Calculated properties

optB88-vdW predicts that the (11-20) surface of GaAl2P3 [P3m1] (7.7 Å film) has a calculated E_g (direct) of 1.589 eV.
DFT (PBE) predicts that a neutral S-on-Sn antisite (next to 2 S and 4 Se) in a sheet of SnSSe (36-atom cell) has a distance between the outermost atomic planes of 3.248 Å, an average displacement of first-nearest-neighbor atoms away from the defect site of -0.117 Å and a largest host-atom relaxation distance of 0.129 Å.
PBE+D3 predicts that Cd substituting for Au in Au2S [Pn-3m] (1 in 16) (remark: doubtful: it includes the strain energy of another functional's geometry) has a ΔE_sub of 0.72 eV.
DFT (PBEsol) predicts that PdSn₄ [Ccce] has an average volume per atom of 23.5 Å³ per atom. Measurements on PdSn4 (Ccce) find a volume of 23.55 Å³/atom (diffraction).
DFT (LDA) gives r-TiAl₂ a unit-cell edge length a of 3.901 Å and a c-axis length of 23.93 Å. In experiments on TiAl2 (I41/amd), a = 3.976, c = 24.36 Å (HfGa2 type).
DFT (PBE) gives a neutral vacant copper site (VCu) (5-fold site) in SrCu₂Sb₂ [P4/nmm] (30-atom supercell, referenced to the pure elements) a defect formation enthalpy ΔH_f of 0.25 eV.
PBE+D3(BJ) predicts that a rhenium-for-molybdenum substitution (ReMo) in WMoS₂Se₂ [P3m1] (1 in every 4 substituted) has a unit-cell edge length a of 3.199 Å, a c-axis length of 12.43 Å, an avg. dopant–NN distance (6 neighbors) of 2.462 Å and a ΔV_atom/V_atom of -1.004 %.
DFT (r2SCAN) predicts that an antimony-for-selenium substitution (SbSe) in MgHgSeTe [R3m] (1 in every 7 substituted) has a ΔE_sub of 2.43 eV.